crystal; space group; system; functional; remark; result; lab value
Al3Ta; P4/mmm, No. 123; -; DFT-PBEsol; -; "DOS within ~0.2 eV of E_F 0.421 states/eV per atom; average band velocity magnitude at E_F 5.864 10⁵ m/s; Hill-averaged shear modulus G_H 43.78 GPa; Hill-averaged Young's modulus 116.4 GPa; Poisson's ratio (Hill) 0.329; polycrystalline longitudinal sound velocity 5.097 km s⁻¹"; -
CSTi2 MAX phase; -; -; DFT-PBEsol; -; DOS within ~0.2 eV of E_F 0.246 states/eV per atom; -
hcp La; P63/mmc, No. 194; -; DFT-PBE; -; cell volume per atom 39 Å³/atom; La (Fm-3m): volume = 37.30 Å³/atom (diffraction)
rock-salt AsSc; Fm-3m, No. 225; -; DFT-r2SCAN; -; intrinsic resistivity at 300 K 17 uOhm cm; resistivity = 219 μΩ cm (powder, 300 K, four-lead)
hcp Mg; -; -1.5% isotropic strain within the (0001) plane; DFT-PBEsol; -; "phonon-induced electrical resistivity parallel to the basal plane at room temperature 4.065 uOhm cm; c-axis ρ_e-ph at room temperature 3.100 uOhm cm; λ_ep 0.236; electron mean free path at room temperature 26.80 nm"; "unstrained Mg (P63/mmc): resistivity = 3.94 μΩ cm (single crystal, along c, 300 K), electron–phonon coupling constant = 0.35; unstrained Mg (hexagonal, P63/mmc): resistivity = 4.5 μΩ cm (single crystal, in the basal plane, 298 K)"
Bi2Mg3; P-3m1, No. 164; at the lattice parameters of Mg3Sb2; DFT-PBEsol; -; "Hill-averaged shear modulus G_H 20.48 GPa; Hill-averaged Young's modulus 54.39 GPa; elastic tensor component C11 80.15 GPa; elastic tensor component C12 46.60 GPa; elastic tensor component C13 32.94 GPa; elastic tensor component C33 88.43 GPa"; unstrained Bi2Mg3 (P-3m1): shear modulus = 13.4 GPa (resonant ultrasound spectroscopy), Young's modulus = 36 GPa (by resonant ultrasound spectroscopy)
CuPt2; P-3m1, No. 164; -; DFT-r2SCAN; -; cell volume per atom 14 Å³/atom; -
B6P; R-3m, No. 166; (0001)-plane biaxial strain: +2.4%, cell clamped out of plane; DFT-PBEsol; doubtful; m_h* (harmonic average over directions) 0.700 m₀; -